| crystal | space group | case | lab value | method | remark | result |
|---|---|---|---|---|---|---|
| BaIrGe | P4/nmm | - | - | PET-MAD-S 1.6 (machine-learned potential) | - | lowest zone-centre optic mode frequency (negative when imaginary) 62.82 cm⁻¹ |
| Ni4Au5 | I4/mmm | - | - | SevenNet-0 (machine-learned potential) | doubtful: it relaxed to a cell whose proportions differ from the given one's by over 8% | lowest zone-centre optic mode frequency (negative when imaginary) 34.76 cm⁻¹ |
| C8H20AsLiO4 | C2/c | - | - | SevenNet-l3i5+D3(BJ) (machine-learned potential) | - | lowest zone-centre optic mode frequency (negative when imaginary) 13.22 cm⁻¹ |
| Li4BaGeSi2 | P4/mmm | - | - | SevenNet-0 (machine-learned potential) | doubtful: it relaxed to a cell whose proportions differ from the given one's by over 8% | lowest zone-centre optic mode frequency (negative when imaginary) 68.76 cm⁻¹ |
| Y2Ir2Co | Immm | - | - | PET-OMat-S (machine-learned potential) | - | lowest zone-centre optic mode frequency (negative when imaginary) 78.21 cm⁻¹ |
| PdPtSi2 | P2_1/m | - | - | MACE-MPA-0 (machine-learned potential) | - | lowest zone-centre optic mode frequency (negative when imaginary) 50.43 cm⁻¹ |
| cubic calcium titanate | Pm-3m | - | CaTiO3 (Pnma): electronic permittivity = 5.7 (single crystal, infrared reflectivity fit); CaTiO3 (perovskite, Pnma): refractive index = 2.38 (at 589 nm, single value), size of the birefringence = 0.017 (at 589 nm) | PBEsol | - | lowest zone-centre optic mode frequency (negative when imaginary) -136.1 cm⁻¹; mean electronic dielectric constant ε_∞ 6.316; static refractive index n(0) averaged over directions 2.513; linear birefringence (e-ray index minus o-ray index) 0.000 |
| Hf3Y4Ge3O18 | Cm | - | - | MACE-MPA-0 (machine-learned potential) | - | lowest zone-centre optic mode frequency (negative when imaginary) -161.5 cm⁻¹ |
| Hg2PbTe3 | P-3m1 | - | - | PBEsol | - | lowest zone-centre optic mode frequency (negative when imaginary) 22.58 cm⁻¹ |
| Hg5MgS2Te4 | P3m1 | - | - | PET-OMat-S (machine-learned potential) | - | lowest zone-centre optic mode frequency (negative when imaginary) 13.99 cm⁻¹ |
| CoPdSi2 | P21 | - | - | MACE-MPA-0 (machine-learned potential) | - | lowest zone-centre optic mode frequency (negative when imaginary) 81.50 cm⁻¹ |
| CoRh2Ge | I4/mmm | - | - | PBEsol | - | lowest zone-centre optic mode frequency (negative when imaginary) 106.1 cm⁻¹ |
| sellaite (magnesium fluoride) | - | ε_biax = -2% in the (001) plane | - | PBEsol | - | lowest zone-centre optic mode frequency (negative when imaginary) 67.18 cm⁻¹ |
| C28H30O2S2 | P-1 | - | - | r2SCAN+D3(BJ) | - | lowest zone-centre optic mode frequency (negative when imaginary) 36.83 cm⁻¹ |
| RhZrLiSi | F-43m | - | - | LDA | - | lowest zone-centre optic mode frequency (negative when imaginary) 223.3 cm⁻¹ |
| Al3Np | Pm-3m | ε = +4.5% along [110], all other strain components zero | - | SevenNet-0 (machine-learned potential) | not the ground state | lowest zone-centre optic mode frequency (negative when imaginary) 75.41 cm⁻¹ |
| ordered GeSe0.8Te0.2 | I4/mmm | - | - | PET-OMat-S (machine-learned potential) | - | lowest zone-centre optic mode frequency (negative when imaginary) -108.3 cm⁻¹ |
| HgCdSeTe | R3m | - | - | r2SCAN | - | lowest zone-centre optic mode frequency (negative when imaginary) 22.13 cm⁻¹ |
| MgLa3S | Pmmm | - | - | HSE06 | - | lowest zone-centre optic mode frequency (negative when imaginary) 43.10 cm⁻¹ |
| Ba3O | Cmme | - | - | MACE-MPA-0 (machine-learned potential) | - | lowest zone-centre optic mode frequency (negative when imaginary) 31.23 cm⁻¹ |
| CaYCu2Ga | Imm2 | - | - | PBEsol | - | lowest zone-centre optic mode frequency (negative when imaginary) 104.7 cm⁻¹ |
| SnNb2Pb3O9 | P-3m1 | - | - | PBEsol | - | lowest zone-centre optic mode frequency (negative when imaginary) -66.76 cm⁻¹ |
| ZrTaSTe3 | P3m1 | - | - | rVV10 | - | lowest zone-centre optic mode frequency (negative when imaginary) 22.78 cm⁻¹ |
| In2Cu9Ge | P4/mmm | - | - | PBEsol | - | lowest zone-centre optic mode frequency (negative when imaginary) 71.77 cm⁻¹ |